Computed values

CsI (Fm-3m) by WC -> calculated smallest direct gap 3.997 eV [expt.: CsI (Pm-3m): band gap = 6.2 eV]
MgZn<sub>2</sub>O<sub>3</sub> (I-4m2) by HSE06@PBE -> calculated smallest direct gap 3.237 eV [expt.: MgZn2O3 (alloy, P63mc): band gap = 3.99 eV (film, optical transmission)]
AlBP<sub>2</sub> (P-4m2), (110) biaxial strain, ε = -2.25% by TASK -> calculated smallest direct gap 1.009 eV
KTaO3 (Pm-3m), -1.2% biaxial strain in the (001) plane by WC -> calculated smallest direct gap 2.731 eV [expt.: unstrained KTaO3 (Pm-3m): smallest direct gap = 4.35 eV (single crystal, spectroscopic ellipsometry)]